## Pd7Zn (Fm-3m), on the lattice of Au7Zn
DFT-r2SCAN results
density of states within about 0.2 eV of the Fermi level: 1.708 states/eV per atom

## orthorhombic LaNiON (#47)
DFT (LDA) results
density of states within about 0.4 eV of the Fermi level: 0.593 states/eV per atom

## cubic HgY (#221)
DFT-PBEsol results
density of states within about 0.2 eV of the Fermi level: 1.173 states/eV per atom
mean Fermi velocity: 3.191 10⁵ m/s
shear modulus (Hill average): 28.45 GPa
Young's modulus (Hill average): 75.68 GPa
elastic constant C11: 97.24 GPa
elastic constant C12: 62.61 GPa

## orthorhombic GaVO4 (#63)
DFT-r2SCAN results
lowest optical phonon at the zone centre (negative if imaginary): 157.7 cm⁻¹
mean lattice thermal conductivity at 300 K: 12.75 W/(m K)
mean lattice thermal conductivity at 300 K with a single isotope of each element: 12.82 W/(m K)

## monoclinic InGa2P2Bi (#8)
DFT-HSE06 results
calculated smallest direct gap: 0.297 eV
hole mass (harmonic mean over directions): 0.058 m_e

## orthorhombic Mo2TaNbC4 (#25)
MACE-MPA-0 (machine-learned potential) results
volume: 10.9 Å³ per atom

## Ag2SbAlSe4 (I-4)
PET-OMat-S (machine-learned potential) results
energy of formation: -0.34 eV per atom

## hexagonal PbCdSSe (#186)
DFT-r2SCAN results
energy of formation: -0.60 eV per atom

## orthorhombic BaMgN12 (#22)
HISS results
mean electron mass: 0.70 electron masses

## RbLaS2 (R3m)
r2SCANh results
calculated band gap: 3.73 eV
expt.: RbLaS2 (R-3m): band gap 3.84 eV (doped, band edge in photoluminescence excitation)

## BaSe3 (P-421m)
PET-OMat-S (machine-learned potential) results
volume: 29.7 Å³ per atom
expt.: volume 28.15 Å³/atom (diffraction)

## orthorhombic GaAlSe3 (#36)
r2SCAN+D3(BJ) results
volume: 22.8 Å³ per atom